Calculated properties

Compound  Space group  Case  experimental value  Theory  Remark  Result
AgCrSeTe  #160  ε_biax = +3% in the (0001) plane  -  PBE  -  magnetic moment per atom 0.8 μB/atom
Ge3Pb2Si  #8  -  -  PET-OMat-S (machine-learned potential)  -  volume 29 Å³/atom
fluorite-type CoSi2  -  -  volume = 12.87 Å³/atom (diffraction)  r2SCAN  -  volume 13 Å³/atom
rock-salt SnTe  Fm-3m  -  a = 6.298 Å (cubic), density = 6.45 g/cm³ (298 K)  PBEsol  -  cell length a 6.276 angstrom; mass density 6.620 g/cm³; mean NN distance 3.138 angstrom; shortest Sn nearest-neighbour distance 3.138 angstrom; longest Sn bond length in the first coordination shell 3.138 angstrom
ScInGa2O6  Cm  +3% biaxial strain in the (001) plane  -  PBE  -  electron effective mass m* 0.30 m_0
Al2LaLuO6  #121  under uniaxial strain of +1% in the [110] direction  -  PBEsol  -  electron effective mass m* 0.73 m_0
MgPb4S3Se2  Cm  +4.5% shear strain between [001] and [010]  -  r2SCAN  -  mean NN distance 2.766 angstrom; shortest S nearest-neighbour distance 2.629 angstrom; longest S bond length in the first coordination shell 3.267 angstrom
MgS2Sn  #129  P = 2 GPa  -  GLLB-SC  -  theoretical E_g 1.4 eV
Mo2Se8TaW  #8  under uniaxial strain of +2.25% in the [010] direction  -  r²SCAN+rVV10  -  elastic strain energy 5.195 meV/atom; uniaxial stress (tension positive) 3.512 GPa
Sr2Hf2SiCl5  Immm  -  -  MACE-MPA-0 (machine-learned potential)  -  Hill shear modulus 16.01 GPa; VRH-averaged elastic modulus E 43.07 GPa
SiO2  C2  -  SiO2 (phase not stated): band gap = 9.0 eV (300 K)  LDA  -  theoretical E_g 5.5 eV
zinc-blende SiGe  F-43m  -  -  PET-OMAD-S (machine-learned potential)  -  energy difference ΔE with respect to the Cm phase -3.56 meV/atom
B4C4CaTa  #83  -  -  PBEsol  -  electronic density of states near the Fermi level (within about 0.2 eV) 0.151 states/eV per atom
C2Ge5Si  #160  ε_biax = -1% in the (0001) plane  -  GFN1-xTB (tight binding)  -  electronic density of states near the Fermi level (within about 0.2 eV) 0.086 states/eV per atom; elastic strain energy 2.006 meV/atom; average in-plane stress (σ_xx + σ_yy)/2 (tensile > 0) -1.736 GPa
Ag6InSn  P4/mmm  -  -  PBE  doubtful: it includes the strain energy of another functional's geometry  heat of formation 0.1 eV per atom
SbSe4V  -  two-dimensional (2D) nanosheet, uniaxial strain of +0.8% in the sheet plane, transverse to the shortest primitive vector  -  HSEsol  -  largest local magnetic moment (spin contribution) 1.677 μ_B
NiPd  #187  -  -  MACE-MPA-0 (machine-learned potential)  -  Hill shear modulus 65.06 GPa; VRH-averaged elastic modulus E 172.9 GPa; C11 259.6 GPa; C12 137.5 GPa; C13 105.2 GPa; C33 301.9 GPa
Bi2In2Ni3  #12  (010)-plane biaxial strain: +2.4%, cell clamped out of plane  -  PBE  -  electronic density of states near the Fermi level (within about 0.2 eV) 0.494 states/eV per atom
HFeO2  Pnma  -  -  TPSS  -  magnetic moment per atom 0.3 μB/atom
CSiSn2  #8  -  -  PBEsol  -  electronic density of states near the Fermi level (within about 0.2 eV) 0.315 states/eV per atom
BiO2  #225  -  BiO2 (P21/m): volume = 23.80 Å³/atom (298 K, diffraction)  SCAN  -  volume 14 Å³/atom
W2MoReS8  P3m1  -0.8% biaxial strain in the (0001) plane  -  PBE+D3(BJ)  -  electronic density of states near the Fermi level (within about 0.4 eV) 0.242 states/eV per atom; elastic strain energy 1.459 meV/atom; average in-plane stress (σ_xx + σ_yy)/2 (tensile > 0) -1.712 GPa
InGaAlN3  P3m1  -  -  PBE  doubtful: it includes the strain energy of another functional's geometry  heat of formation -0.4 eV per atom
Li2Pt7Pd7  Cm  -  -  PET-OMat-S (machine-learned potential)  -  lowest zone-center optical phonon frequency (negative if imaginary) 52.12 1/cm
GePt2SiTi2  #115  -  -  PW91  -  heat of formation -0.9 eV per atom
LuInGa2O6  P-3m1  -  -  PBEsol  -  hole conductivity effective mass (directional harmonic mean) 1.991 m_0
Cd5SSe7Zn3  #160  -  -  PBEsol  -  cell length a 4.152 angstrom; length of lattice vector c 82.16 angstrom; mass density 5.455 g/cm³; mean NN distance 2.521 angstrom
cubic O3SrTi  #221  ε_biax = -2% in the (001) plane  unstrained O3SrTi (perovskite, Pm-3m): smallest direct gap = 3.75 eV (ellipsometry)  GW (G0W0@LDA)  -  theoretical minimum direct energy gap 3.858 eV
GeSi2Sn  #156  (11-20)-plane biaxial strain: +2.4%, cell clamped out of plane  -  rSCAN  -  electronic density of states near the Fermi level (within about 0.2 eV) 0.180 states/eV per atom
BaPbZr2O6  Pmm2  -  -  r2SCAN  -  volume 15 Å³/atom
hexagonal diamond (C)  -  -  C (diamond, Fd-3m): highest zone-centre phonon = 1332 cm⁻¹ (single crystal, T2g, Raman)  r2SCAN  without LO-TO splitting  ω_max(Γ) 1330 1/cm
wurtzite AlAs  P63mc  -3% biaxial strain in the (10-10) plane  unstrained AlAs (F-43m): volume = 22.67 Å³/atom (diffraction)  PBEsol  -  volume 22 Å³/atom